formula; space group; system; measured; theory; remark; result
Mo8BS16Br3; R32, no. 155; -; -; r2SCAN+rVV10; -; "shear modulus of elasticity 24 GPa; Young's modulus E 60 GPa"
BaMoO3; P6_3/mmc, no. 194; -; BaMoO3 (Pm-3m): formation enthalpy -1227 kJ/mol (give or take 0.031, at 298 K, by bomb calorimetry and emf); DFT (r2SCAN); -; formation enthalpy -2.61 eV/atom
YB4; P4/mbm; element: Y; -; r2SCAN, harmonic; -; square root of the one-axis MSD of yttrium atoms at 298 K calculated with the r²SCAN functional 0.062 angstrom
KCoAs; P4/nmm, no. 129; -; -; DFT (r2SCAN); -; net spin moment 0.00 μ_B/atom
β-ZrMo2O8; -; -; -; AMSET (on r2SCAN's bands); -; "μ_n (photodiode) 12.2 cm2/V·s; hole mobility in the photodiode 5.9 cm2/V·s"
ordered TlAgHg0.5Zn1.5As2Se6; P1, no. 1; -; -; DFT (r2SCAN); -; formation enthalpy -0.35 eV/atom
HfB2O5; P3_1, no. 144; -; -; hybrid DFT (HSE06); -; calculated smallest direct band-gap energy E_g,dir 6.21 eV
LiBiS2; Cmcm; -; -; HSEsol; -; calculated E_g 1.58 eV
Li2PdO2; Immm, no. 71; gap: HSE06, wavelength: 193, period: 100, width: 30, height: 150; -; PBEsol with the gap of HSE06, with independent particles; -; "optical constant n of the film at a wavelength of 193 nm 2.82; film k at 193 nm 1.80"
LiTi3C2O2; R-3m; -; -; DFT (r2SCAN); -; formation enthalpy -1.97 eV/atom
PtGaS; P21/c; -; -; hybrid DFT (HSE06); -; average volume per atom 17.3 Å^3/atom
ZnGaF5; P-1, no. 2; carriers: electrons; -; hybrid DFT (HSE06); or more; min[E_CB2(k) − E_CB1(k)] for k near the CBM (HSE06) 3 eV
PaC2; I4/mmm, no. 139; -; -; DFT (r2SCAN); -; "ρ 10.58 g/cc; ΔE vs. competing phases 17 meV/atom; atomisation energy per atom 7.58 eV/atom; density of states at the Fermi level 0.79 per eV per atom"
La3YW4B16; Pm, no. 6; (101) surface; -; DFT (r2SCAN); may be polar; specific surface energy 2.22 J/m^2
Co5B16; Pmma, no. 51; (100) surface, spin-unpolarized; -; DFT (r2SCAN); -; WF 5.37 eV
calcite-type GaBO3; -; -; -; DFT (r2SCAN); -; calculated E_g 4.95 eV
VSe; P6_3/mmc, no. 194; temperature: 300; -; hybrid DFT (HSE06); -; "HSE06-BTE ratio of four-phonon to total scattering for heat-conducting modes at T = 300 K 10.0 %; phonon mean-free-path at a normalised accumulated thermal conductivity of 0.5 at 300 K (Peierls–Boltzmann equation, HSE06) 25.4 nm"
triclinic CaGe2O5; -; -; -; hybrid DFT (HSE06); -; calculated smallest direct band-gap energy E_g,dir 4.74 eV
MgSi(BO3)2; R-3, no. 148; -; -; r2SCAN+U; -; ρ 3.45 g/cc
Zr3C2Cl2; P-3m1, no. 164; wavelength: 555, thickness: 200; -; DFT (PBEsol); -; "color coordinate b* -21; CIE 1976 a,b chroma 23; solar absorptance α_s (flat surface) 57 %; daylight transmittance at a film thickness of 200 nm 5 %; width of the hyperbolic energy window 0.35 eV; variation of reflectance R with polarisation at 555 nm 8 points"
CaGeO3 perovskite; Pnma; (110) surface; -; DFT (r2SCAN); -; specific surface energy 1.24 J/m^2
BaRh2Sb2; I4/mmm, no. 139; (103) surface; -; DFT (r2SCAN); -; specific surface energy 0.61 J/m^2
CsGe7P15; R3m, no. 160; temperature: 300; -; derived from AMSET without the carriers' screening of phonons (r2SCAN's bands fitted to HSE06's, with spin-orbit coupling), and from the phonons' Boltzmann equation (r2SCAN+rVV10); -; ZT_max (n-type, T = 900 K, κ_ph scaled from 300 K) 1.08
InSn2SbO8; C2/m, no. 12; -; -; DFT (r2SCAN); -; "mean refractive index change per unit pressure -5.01 10⁻³ per GPa; maximum stress-optic coefficient 6.71 per TPa; maximum acousto-optic figure of merit M_2 for longitudinal waves 3.71 10⁻¹⁵ s³/kg; largest Brillouin scattering figure of merit n⁷p²/ρv 308.3 10⁻⁹ m² s/kg"